formula; space group; case; measured; functional; remark; maximum zone-center phonon frequency (no LO-TO splitting) [1/cm]
trigonal Zn3S2Se; P3m1; under 6 GPa; -; SevenNet-0 (machine-learned potential); without LO-TO splitting; 314
Nb2S3Se; P3m1; -; -; GFN1-xTB (tight binding); without LO-TO splitting; 342
HfZrGe2O8; P-4m2; -; -; MACE-MPA-0 (machine-learned potential); without LO-TO splitting; 695
TaMoSe4; -; sheet, in-plane uniaxial ε = -3%, ⊥ shortest lattice translation; -; PET-MAD-S 1.6 (machine-learned potential); without LO-TO splitting; 321
trigonal InBAlN3; P3m1; -; -; PET-OMat-S (machine-learned potential); without LO-TO splitting; 1159
NbTeF2; P4/mmm; +3.6% biaxial strain in the (001) plane, other dimensions held; -; MACE-MPA-0 (machine-learned potential); without LO-TO splitting; 228
anatase TiO2; -; +3% [100]/[001] shear strain; unstrained TiO2 (anatase, I41/amd): highest zone-centre phonon = 639 cm⁻¹ (powder, Raman); rigid-ion Morse (force field); without LO-TO splitting; 778
trigonal HfSeS; P-3m1; under biaxial strain of +3% in the (0001) plane; -; r2SCAN+rVV10; without LO-TO splitting; 306
monoclinic HfSi5N8; Pm; -; -; PET-OMAD-S (machine-learned potential); without LO-TO splitting; 1088
RbPb2PBr2; P-6m2; -2% biaxial strain in the (0001) plane; -; r2SCAN meta-GGA; without LO-TO splitting; 231
tetragonal CoNi2Sn6; I4/mmm; -; -; GGA-PBE; without LO-TO splitting; 176
Cu2BiSbO4; P21/m; -; -; SevenNet-0+D3(BJ) (machine-learned potential); without LO-TO splitting; 553